Calculated properties

Formula & Symmetry & Case & Functional & Remark & Result & experiment \\
\hline
Cr$_3$N$_8$Ti$_5$ & P4mm & - & PBEsol+DMFT & - & largest screened d-shell local moment in the paramagnetic phase 2.349 μB; maximum instantaneous local moment of a d shell 2.738 μB & - \\
Ba2AlTaO6 & R-3m & Cd substituting for Al (site 1 of 2), 1 in 4 & PBEsol & - & net spin magnetic moment per cell 0.955 μB; largest local magnetic moment (spin contribution) 0.133 μB & - \\
BaSrGa4O8 & Imm2 & - & r2SCAN+D3(BJ)-ATM & - & calculated maximum gap around the Fermi energy 3.885 eV; calculated HOMO-LUMO gap 3.885 eV & - \\
Cl$_6$CsInZn & P312 & neutral fluorine at an interstitial site, 27-atom cell, from the pure elements & HSE06 & doubtful: it includes the strain energy of another functional's geometry & formation enthalpy -0.9 eV & - \\
Na2AgSbBr6 & R3 & neutral Br vacancy (site 2 of 2), 30-atom cell & r²SCAN & - & average nearest-neighbor outward relaxation at the defect site 0.073 Å; largest displacement of a host atom 0.345 Å & - \\
BaBe$_2$N$_2$(101) & I4/mcm & 7.0 Å film & HSE06 & - & calculated E$_g$ (direct) 2.421 eV & - \\
Cu$_5$Ni(010) & Amm2 & 7.5 Å film & LDA & - & N(E) within ~0.2 eV of E$_F$ 0.442 states/eV per atom & - \\
N$_3$Nb$_2$Ta & P2$_1$/m & hydrogen at the nitrogen position (next to 2 Nb and 4 Ta), 1 in 12 & WC & doubtful: it includes the strain energy of another functional's geometry & energy of substitution 3.5 eV & - \\
thortveitite-type scandium pyrogermanate & - & ruthenium at the germanium position, 1 in 6 & LDA & doubtful & calculated maximum gap around the Fermi energy 2.167 eV & - \\
CrMn2Ni & P4/mmm & (110) surface, 6.1 Å film & PBEsol+DMFT & - & largest screened d-shell local moment in the paramagnetic phase 3.276 μB; maximum instantaneous local moment of a d shell 3.503 μB & - \\
Ti3NiAg2Al15 & Cm & - & LDA & doubtful: it includes the strain energy of another functional's geometry & energy relative to the composition-weighted average of TiNiAl$_5$ and TiAgAl$_5$ in their R3m forms 14.52 meV/atom & - \\
Mn$_3$Nb$_2$Ti(110) & P4/mmm & 4.2 Å film & AM05 & - & N(E) within ~0.2 eV of E$_F$ 1.380 states/eV per atom; largest local magnetic moment (spin contribution) 1.599 μB & - \\
Au$_2$BiMg(110) & P4/mmm & 7.3 Å film & HSE12s & - & calculated VBM–CBM gap 0.0 eV & - \\
P & Amm2 & - & HSE06+D3(BJ) & - & calculated maximum gap around the Fermi energy 1.496 eV; calculated HOMO-LUMO gap 1.496 eV & P (black phosphorus (orthorhombic, layered), Cmce): band gap 0.26 eV (77 K, scanning tunnelling spectroscopy) \\
B11 AgTi(101) & P4/nmm & 8.1 Å film & MACE-MPA-0 (machine-learned potential) & - & surface energy per unit area 1.5 J m⁻² & - \\
L12 ZrPt3 & Pm-3m & (111) surface, 6.9 Å film & r²SCAN & - & mean nearest-neighbour distance 2.794 Å; distance between the top and bottom atomic planes of the slab 4.575 Å; minimum distance between any two atoms 2.777 Å & - \\
N$_4$YZr$_3$ & Cmmm & neutral hydrogen at an interstitial site, 32-atom cell, from the pure elements & LDA & doubtful: it includes the strain energy of another functional's geometry & formation enthalpy 0.8 eV & - \\
Co$_2$NiRu$_2$Si$_{10}$ & - & thin (110)-oriented layer, about 9 Å thick (on the ordered crystal's own axes), with V for the outermost Co & r²SCAN & doubtful & workfunction 4.1 eV & - \\
Ba$_2$Ga$_2$SrZn$_2$ & R$\bar{3}$m & neutral barium monovacancy, 28-atom cell, from the pure elements & optB88-vdW & doubtful: it includes the strain energy of another functional's geometry & formation enthalpy 2.1 eV & - \\
LaTiO3 & C2/m & - & PBEsol & - & average volume per atom 15 Å^3/atom & LaTiO3 (Pm-3m): volume 12.05 Å³/atom (diffraction) \\
BaP$_2$Pt & P2/m & neutral phosphorus monovacancy, 32-atom cell, from the pure elements & PET-MAD-S 1.6 (machine-learned potential) & - & formation enthalpy 2.0 eV & - \\
As$_2$CaSb$_2$Sr$_7$ & Imma & far pair & r²SCAN & - & shortest Ca–Ca distance 6.432 Å & - \\
SnV$_5$(100) & Cmmm & 8.7 Å film & r2SCAN+D3(BJ) & - & N(E) within ~0.2 eV of E$_F$ 1.039 states/eV per atom & - \\
As$_2$CaCu$_2$(100) & P4/nmm & 4.1 Å film & r2SCAN+SOC & - & workfunction 4.2 eV & - \\